DFT results

wurtzite AlAs (P63mc) | r2SCAN0 | calculated VBM–CBM gap 3.3 eV [measured: AlAs (cubic, F-43m): band gap = 2.16 eV (indirect)]
MgS2 (Pa-3, cubic) | M08-HX | calculated VBM–CBM gap 6.1 eV
Sc3GaO6 (P-3m1, trigonal), on the lattice of Sc3InO6 | revM11 | calculated VBM–CBM gap 9.1 eV
CaTiN2 (Pmmn, orthorhombic) | HSE06 hybrid DFT | calculated VBM–CBM gap 1.8 eV
Sn2GeSSe5 (P3m1), +3.6% shear strain between [11-20] and [1-100] | r2SCAN50 | calculated VBM–CBM gap 2.5 eV
Cd2HfSnO6 (R3, rhombohedral), -3% biaxial strain in the (0001) plane | HSE06 hybrid DFT | calculated VBM–CBM gap 3.8 eV
CSi3 (Cm, monoclinic) | DFT-LDA | calculated VBM–CBM gap 0.0 eV
lead metaantimonate (C2/m, monoclinic) | HSEsol | calculated VBM–CBM gap 2.5 eV [measured: PbSb2O6 (P-31m): optical gap = 3.54 eV (taking the edge as indirect, at an unstated temperature, by diffuse reflectance, on a powder)]
TiSiC2 (P3m1, trigonal), at 12 GPa | PBEsol+DMFT | calculated VBM–CBM gap 1.2 eV
LiRhF4 (Cmmm, orthorhombic), +2.4% uniaxial strain along [010] | HSE06 hybrid DFT | calculated VBM–CBM gap 3.7 eV
VWPd2 (Cmmm) | TPSS | calculated VBM–CBM gap 0.0 eV
YAuSe2 (R-3m, rhombohedral), on the lattice of YAuS2 | mBJ | calculated VBM–CBM gap 2.0 eV